Ga8PAs5Sb2 in R3m by GGA-PBEsol => lowest zone-center optical phonon frequency (negative if imaginary) 28.33 cm⁻¹, κl,avg (300 K) 15.91 W/mK, phonon thermal conductivity perpendicular to the c-axis at room temperature 18.39 W/mK, c-axis lattice thermal conductivity at room temperature 10.95 W/mK, directionally averaged lattice thermal conductivity at room temperature without isotope scattering 16.18 W/mK
orthorhombic barium indate, biaxially strained by +1% in the (001) plane by r²SCAN => elastic strain energy 1.971 meV per atom, mean biaxial stress (tension positive) 1.831 GPa
Pd3Co in P4/mmm, biaxially strained by -1% in the (001) plane by PBEsol+SOC => density of electronic states g(E) within roughly 0.2 eV on either side of the Fermi level 1.042 states/eV per atom, largest atomic spin magnetic moment 1.989 μ_B, maximum on-site orbital magnetic moment (absolute value) 0.100 μ_B; vs measured: unstrained Pd3Co (alloy, Fm-3m): ordered moment 2 μB (for Co, neutron diffuse scattering)
Rh5W3 in Amm2, at 1.5 GPa by GGA-PBEsol => density of electronic states g(E) within roughly 0.2 eV on either side of the Fermi level 0.784 states/eV per atom
Cd2SrF6 in P-31m by WC => bulk modulus 68 GPa
BaAu5 in F-43m by r2SCAN+rVV10 => volume per atom 21.2 Å³ per atom; vs measured: BaAu5 (P6/mmm): volume 21.23 Å³/atom (diffraction)
Al4Ir5RuMo2 in I4/mmm, [100] axis strained uniaxially by -1.6% by HSE => density of electronic states g(E) within roughly 0.4 eV on either side of the Fermi level 0.206 states/eV per atom, elastic strain energy 4.379 meV per atom, uniaxial stress σ (positive in tension) -6.411 GPa
Ti4C3O in Cmmm by r²SCAN => ΔHf -1.55 eV/atom
LuFrTe2 in P63/mmc by r²SCAN => theoretical minimum direct band gap 2.004 eV
PbVO2 in R-3m, uniaxial strain ∥ [1-100]: +3%, transverse dimensions constant by HSE (remark: doubtful) => elastic strain energy -1.879 meV per atom
CaMg3Se4 in Cm, at 2 GPa by GGA-PBEsol (remark: without LO-TO splitting) => highest optical phonon frequency at Γ 319 cm⁻¹
BiSb3S4Te2 in Cm by r2SCAN+D3(BJ) => shortest Bi nearest-neighbour distance 2.807 Å, distance from bismuth to the furthest atom in its first coordination sphere 2.896 Å
CaMg2Ag2 in I4/mmm, +2% biaxial strain in the (100) plane, other dimensions held by HSE (remark: without LO-TO splitting) => highest optical phonon frequency at Γ 254 cm⁻¹
GaAl2P2Sb in Imm2 by TASK => hole eff. mass (directional harmonic avg.) 0.279 m_e
AlGa2Ba2Si in P-4m2 by vdW-DF2 (remark: doubtful: it includes the strain energy of another functional's geometry) => alloy formation enthalpy from the P4/nmm parent compounds BaGaAl and BaGaSi 9.122 meV per atom
Ta5Mo in P-3m1 by RPA@r2SCAN => ΔHf -0.03 eV/atom
Si3Ge7 in R3m, -2% biaxial strain in the (0001) plane by r2SCAN+SOC => elastic strain energy 11.31 meV per atom, mean biaxial stress (tension positive) -4.281 GPa
CaO in F-43m by MACE-MPA-0+D3(BJ) (machine-learned potential) => volume per atom 18.0 Å³ per atom; vs measured: CaO (Fm-3m): volume 13.94 Å³/atom (298 K, diffraction)
SrLi4As2 in R-3m by M11 => theoretical minimum direct band gap 6.232 eV
Pd3Cu in Pmmm by HSE => theoretical Eg 0.00 eV
IrAgS2 in P-3m1 by r²SCAN => theoretical Eg 0.67 eV
AlCuBe2Te4 in I-42m, at 3 GPa by HISS => theoretical Eg 2.58 eV
CuAuHf in P4/nmm by PET-OMat-S (machine-learned potential) => bulk modulus 140 GPa
Mg2Cd4S3Se3 in P3m1, -1% biaxial strain in the (0001) plane by DFT-LDA => volume per atom 25.1 Å³ per atom